{"compound": "rutile titanium dioxide", "method": "GGA-PBE", "volume per atom [A^3/atom]": 10.7, "expt.": "volume 10.40 Å³/atom (diffraction)"}
{"compound": "fcc copper", "method": "revPBE", "volume per atom [A^3/atom]": 12.3, "expt.": "volume 11.79 Å³/atom (293 K, diffraction)"}
{"compound": "trigonal BiTeI (bismuth telluroiodide)", "space_group": "No. 156", "method": "PBE+D3(BJ)", "volume per atom [A^3/atom]": 37.0}
{"compound": "tetragonal Fe3Co2Pt", "space_group": "No. 123", "method": "SevenNet-0 (machine-learned potential)", "volume per atom [A^3/atom]": 12.2}
{"compound": "tetragonal LaAgOS (lanthanum silver oxysulfide)", "space_group": "No. 129", "method": "r²SCAN", "volume per atom [A^3/atom]": 18.8, "expt.": "volume 18.53 Å³/atom (diffraction)"}
{"compound": "monoclinic MgGeO3 (magnesium metagermanate)", "space_group": "No. 12", "method": "GGA-PBE", "volume per atom [A^3/atom]": 11.4, "expt.": "MgGeO3 (C2/c): volume 10.88 Å³/atom (293 K, diffraction)"}
{"compound": "orthorhombic Hf2ZrCN2", "space_group": "No. 42", "method": "GGA-PBEsol", "volume per atom [A^3/atom]": 11.8}
{"compound": "tetragonal SrPbZrTiO6", "space_group": "No. 82", "method": "MACE-MPA-0 (machine-learned potential)", "volume per atom [A^3/atom]": 13.5}
{"compound": "chalcopyrite silver gallium telluride", "method": "GGA-PBEsol", "volume per atom [A^3/atom]": 29.8, "expt.": "volume 29.51 Å³/atom (diffraction)"}
{"compound": "orthorhombic ZnGeN2", "space_group": "Pna21", "method": "GGA-PBEsol", "volume per atom [A^3/atom]": 11.6, "expt.": "volume 11.40 Å³/atom (diffraction)"}
{"compound": "pyrite iridium disulfide", "method": "GGA-PBEsol", "volume per atom [A^3/atom]": 15.2, "expt.": "IrS2 (Pnma): volume 16.54 Å³/atom (diffraction)"}
{"compound": "high-temperature tetragonal niobium oxyphosphate", "method": "WC", "volume per atom [A^3/atom]": 12.0, "expt.": "NbPO5 (P4/n): volume 11.97 Å³/atom (diffraction)"}
{"compound": "orthorhombic CdHgS2", "space_group": "No. 29", "method": "Stillinger-Weber (force field)", "volume per atom [A^3/atom]": 25.0}
{"compound": "triclinic Hf2ZrSnSe8", "space_group": "No. 1", "method": "GGA-PBE", "volume per atom [A^3/atom]": 23.9}
{"compound": "monoclinic WMoSe2Te2", "space_group": "No. 8", "method": "rev-vdW-DF2", "volume per atom [A^3/atom]": 23.1}
{"compound": "hexagonal ZnSnN2 (zinc tin nitride)", "space_group": "No. 187", "method": "GGA-PBE", "volume per atom [A^3/atom]": 13.2}
{"compound": "monoclinic Ti3TaNb2C6", "space_group": "No. 10", "method": "r²SCAN", "volume per atom [A^3/atom]": 10.7}
{"compound": "NaCl-type rubidium bromide", "method": "SevenNet-l3i5+D3(BJ) (machine-learned potential)", "volume per atom [A^3/atom]": 40.7, "expt.": "volume 40.65 Å³/atom (diffraction)"}
{"compound": "orthorhombic TiTaAl4", "space_group": "No. 38", "method": "PET-OMAD-S (machine-learned potential)", "volume per atom [A^3/atom]": 15.6}
{"compound": "monoclinic TiMoAl6", "space_group": "No. 12", "method": "PET-OMat-S (machine-learned potential)", "volume per atom [A^3/atom]": 15.4}
{"compound": "monoclinic Hf3MoN2", "space_group": "No. 5", "method": "PET-OMAD-S (machine-learned potential)", "volume per atom [A^3/atom]": 14.3}
{"compound": "cubic Al4As3P", "space_group": "No. 221", "method": "GGA-PBEsol", "volume per atom [A^3/atom]": 17.6}
{"compound": "monoclinic Sn2PtS3Se3", "space_group": "No. 8", "method": "rVV10", "volume per atom [A^3/atom]": 23.7}
{"compound": "monoclinic In3GaAs2N2", "space_group": "No. 6", "method": "PET-MAD-S 1.6 (machine-learned potential)", "volume per atom [A^3/atom]": 19.9}